Computed values

Q: What does HSE06 give for hexagonal SnC (P6₃mc)?
A: The theoretical largest energy gap near the Fermi level is 1.662 eV and the theoretical gap between the highest occupied and lowest unoccupied levels is 1.662 eV.

Q: What does PBEsol give for the point defect N_O (site 2 of 4) in monoclinic ordered Hf₀.₅Zr₀.₅O₂ (Pc) (12.5% N-doped)?
A: The theoretical largest energy gap near the Fermi level is 2.946 eV and the theoretical gap between the highest occupied and lowest unoccupied levels is 0.000 eV.

Task: estimate the HSE06@PBE result for the point defect N_O (site 4 of 4) in monoclinic ordered Sn₀.₂₅Si₀.₇₅O₂ (P2/m) (6.25% N-doped) (remark: doubtful).
Answer: theoretical largest energy gap near the Fermi level 2.056 eV

Task: estimate the HSE06@PBE result for a neutral S-on-Se antisite in Cd2SSe (P-4m2) (under +1.5% of biaxial strain in the (001) plane, 32-atom cell).
Answer: theoretical largest energy gap near the Fermi level 1.605 eV and theoretical gap between the highest occupied and lowest unoccupied levels 1.605 eV

Q: What does HSE06@PBE give for a neutral S vacancy (site 2 of 5) in Cd2Zn3S5 (Cm) (30-atom cell)?
A: The theoretical largest energy gap near the Fermi level is 2.232 eV and the theoretical gap between the highest occupied and lowest unoccupied levels is 2.232 eV.

Task: estimate the PBE0 result for rhombohedral RbLaS₂ (R3̄m).
Answer: theoretical largest energy gap near the Fermi level 4.381 eV and theoretical gap between the highest occupied and lowest unoccupied levels 4.381 eV
As measured, RbLaS2 (R-3m) has a band gap of 3.84 eV (doped, band edge in photoluminescence excitation).

Q: What does PBEsol give for trigonal Na₆S₅O (P31m)?
A: The theoretical largest energy gap near the Fermi level is 0.859 eV and the theoretical gap between the highest occupied and lowest unoccupied levels is 0.859 eV.

Q: What does rev-vdW-DF2 give for Mo2SeTe3 (P3m1) (remark: doubtful)?
A: The theoretical largest energy gap near the Fermi level is 0.622 eV and the theoretical gap between the highest occupied and lowest unoccupied levels is 0.622 eV.

Q: What does r2SCAN+rVV10 give for O substituting for N in ReNCl4 (I4) (1 in 4)?
A: The theoretical largest energy gap near the Fermi level is 0.735 eV and the theoretical gap between the highest occupied and lowest unoccupied levels is 0.128 eV.

Task: estimate the PBE+D3(BJ) result for the point defect Te_S× (next to 3 Mo) in trigonal ordered Mo₀.₅W₀.₅STe (P3m1) (supercell size: 24 atoms).
Answer: theoretical largest energy gap near the Fermi level 0.383 eV and theoretical gap between the highest occupied and lowest unoccupied levels 0.383 eV

Q: What does HSE06@PBE give for triclinic PtPdSe₂S₂ (P1̄)?
A: The theoretical largest energy gap near the Fermi level is 1.051 eV and the theoretical gap between the highest occupied and lowest unoccupied levels is 1.051 eV.

Q: What does PBE0@PBE give for Na substituting for Li (site 1 of 2) in Li2TaNbO6 (R3) (1 in 8)?
A: The theoretical largest energy gap near the Fermi level is 6.077 eV and the theoretical gap between the highest occupied and lowest unoccupied levels is 6.077 eV.

Q: What does HSE06 give for 2H-MoSe₂ (P6₃/mmc)?
A: The theoretical largest energy gap near the Fermi level is 1.350 eV and the theoretical gap between the highest occupied and lowest unoccupied levels is 1.350 eV.
In the lab, MoSe2 (P63/mmc) shows a band gap of 1.08 eV (2H, 300 K, photocurrent spectroscopy).

Task: estimate the HSE06 result for the point defect Rbᵢ× in cubic Rb₄TiSe₄ (P4̄3m) (supercell size: 36 atoms).
Answer: theoretical largest energy gap near the Fermi level 1.763 eV, theoretical gap between the highest occupied and lowest unoccupied levels 0.628 eV, total spin moment m_s of the cell 1 μB and largest atomic spin magnetic moment 0.217 μB

Task: estimate the TPSS result for Sc3InN4 (I4/mmm).
Answer: theoretical largest energy gap near the Fermi level 0.657 eV and theoretical gap between the highest occupied and lowest unoccupied levels 0.657 eV

Q: What does PBE give for a neutral Ta vacancy in GaTaC2 (R3m) (28-atom cell)?
A: The theoretical largest energy gap near the Fermi level is 0.848 eV and the theoretical gap between the highest occupied and lowest unoccupied levels is 0.000 eV.